First-principles data

| Compound | Symmetry | Case | Method | Remark | Result | experimental value |
|---|---|---|---|---|---|---|
| V2SnSiH2 | Pmm2 | on the lattice of V2SnGeH2 | LDA | - | density of states within about 0.2 eV of the Fermi level 0.509 states/eV per atom | - |
| Lu2Se3 | R-3c | on the lattice of Lu2S3 | HSE06@PBE | - | theoretical smallest direct gap 2.817 eV | - |
| ScMg2TaO6 | Fm-3m | - | PBE | - | volume 12.8 Å³/atom | - |
| SrZnOTe | Cmcm | on the lattice of SrNiOTe | PBE | - | density of states within about 0.2 eV of the Fermi level 0.188 states/eV per atom | - |
| Ba3Zr3In2C2 | P-4m2 | - | MACE-MPA-0 (machine-learned potential) | - | energy of formation 0.11 eV/atom | - |
| TiCoSi | Pnma | +1.2% shear strain between [100] and [010] | PBEsol | - | mean distance to the nearest neighbour 2.363 Å; shortest distance from Co to its first shell of neighbours 2.258 Å; longest distance from Co to its first shell of neighbours 2.320 Å | - |
| Ce₃Ga | Pm3̄m | using the Ce₃Al cell parameters | PBE | - | net moment 0.34 μB/atom | - |
| L10 NiCu | P4/mmm | ε = +1% along [110], all other strain components zero | LDA | - | theoretical band gap 0.00 eV | - |
| CuInW₂O₈ | P2 | - | SevenNet-0 (machine-learned potential) | - | lowest optical phonon at the zone centre (negative if imaginary) 63.25 cm⁻¹ | - |
| AuBr | P42/ncm | -2% uniaxial strain along [100] | LDA | - | volume 25.1 Å³/atom | unstrained AuBr (P42/ncm): volume 28.02 Å³/atom (diffraction) |
| HfZr₃Se₈ | P1 | - | PBE | - | density 6.251 g/cm³; mean distance to the nearest neighbour 2.667 Å; lattice constant a 6.469 Å; lattice constant b 6.698 Å; lattice constant c 6.735 Å; mean distance from the Se site to its first shell of neighbours 2.757 Å | - |
| Sr₂HfZrO₆ | I4/m | - | TPSS | - | volume 13.9 Å³/atom | - |
| GeSc₂Se₂Te₂ | I4̄m2 | at a pressure of 1 GPa | PBEsol | - | lattice constant a 5.559 Å; lattice constant c 11.34 Å; density 5.454 g/cm³; mean distance to the nearest neighbour 2.757 Å; shortest distance from Sc to its first shell of neighbours 2.725 Å; longest distance from Sc to its first shell of neighbours 2.804 Å | - |
| Ir₂Ni₆GeSi₇ | Pm | under biaxial strain of +0.5% in the (001) plane | r2SCAN | - | lattice constant a 5.223 Å; lattice constant b 3.430 Å; lattice constant c 11.46 Å; density 8.133 g/cm³; mean distance to the nearest neighbour 2.313 Å; shortest distance from Ir to its first shell of neighbours 2.334 Å | - |
| TiSn₃S₃Se₅ | P3m1 | under biaxial strain of +1% in the (0001) plane | PBE+D3(BJ) | doubtful: the gap is so narrow that the bands may be inverted | hole mass (harmonic mean over directions) 0.743 m_e | - |
| rhombohedral bismuth iron oxide | - | at a pressure of 5 GPa | SevenNet-l3i5 (machine-learned potential) | - | volume 11.8 Å³/atom | BiFeO3 (R3c) at ambient pressure: volume 12.36 Å³/atom (296 K, diffraction) |
| HgCdSeTe | R3m | - | SevenNet-l3i5+D3(BJ) (machine-learned potential) | - | energy of formation -0.27 eV/atom | - |
| RbKBrI | P4/mmm | under biaxial strain of +2.4% in the (001) plane | PBE+D3 | - | mean electron mass 0.37 m_e | - |
| W₂TiVO₈ | Immm | under biaxial strain of -2.4% in the (001) plane | LDA+U | not the ground state | density of states within about 0.4 eV of the Fermi level 0.256 states/eV per atom; spin polarisation near the Fermi level -0.94 %; largest spin moment on one atom 1.841 μB | - |
| NiTa₂ | Fm3̄m | - | WC | - | density of states within about 0.2 eV of the Fermi level 1.214 states/eV per atom | - |
| Pt₂AgZn | P4/mmm | - | PBEsol | - | mean distance to the nearest neighbour 2.673 Å; lattice constant a 2.821 Å; lattice constant c 7.468 Å; mean distance from the Ag site to its 12 nearest neighbours 2.837 Å | - |
| Au3In2Pb | C2 | - | PBE | - | density 11.91 g/cm³; mean distance to the nearest neighbour 2.903 Å; lattice constant a 9.130 Å; lattice constant b 5.270 Å; lattice constant c 5.957 Å; β of the conventional cell 90.09 ° | - |
| TaAlF₅ | Immm | under biaxial strain of +1.5% in the (001) plane | PBE+D3(BJ) | - | volume 13.9 Å³/atom | - |
| columbium | - | - | PBEsol | - | density 8.852 g/cm³; mean distance to the nearest neighbour 2.829 Å; lattice constant a 3.267 Å; mean distance from the Nb site to its 8 nearest neighbours 2.829 Å | density 8.57 g/cm³ (at STP), a = 3.3 Å (293 K, X-ray diffraction) |
| Sr₂Cu₃O₄Br₂ | I4/mmm | - | PBEsol | - | spin polarisation near the Fermi level 10.01 %; largest spin moment on one atom 0.456 μB | - |
| TiHfCN | P4/mmm | under biaxial strain of -1% in the (001) plane | PET-MAD-S 1.6 (machine-learned potential) | - | lowest optical phonon at the zone centre (negative if imaginary) 199.2 cm⁻¹ | - |
| Ti₃AlSi | Pm3̄m | - | PET-MAD-S 1.6 (machine-learned potential) | - | energy of formation 0.08 eV/atom | - |
| Co₃Ge₂ | P6̄m2 | ε = +1.5% along [0001], all other strain components zero | CHGNet 0.3.0 (machine-learned potential) | - | energy relative to the unstrained cell 2.235 meV/atom; uniaxial stress, positive in tension 3.477 GPa | - |
| ScGaN₂ | R3̄m | using the ScInN₂ cell parameters | PBEsol | - | mean electronic relative permittivity 10.13; lowest optical phonon at the zone centre (negative if imaginary) 25.98 cm⁻¹ | - |
| NbWMo2S8 | Imm2 | - | PBE+D3(BJ) | - | lattice constant a 3.189 Å; lattice constant b 23.89 Å; lattice constant c 5.531 Å; density 5.715 g/cm³; mean distance to the nearest neighbour 2.409 Å; shortest distance from Nb to its first shell of neighbours 2.436 Å | - |
| WTiO₄ | Cmmm | - | PET-MAD-S 1.6 (machine-learned potential) | - | bulk modulus 242 GPa | - |
| Cd₂MnO₄ | Fmmm | at a pressure of 7.5 GPa | HSE06 | - | largest spin moment on one atom 2.808 μB | - |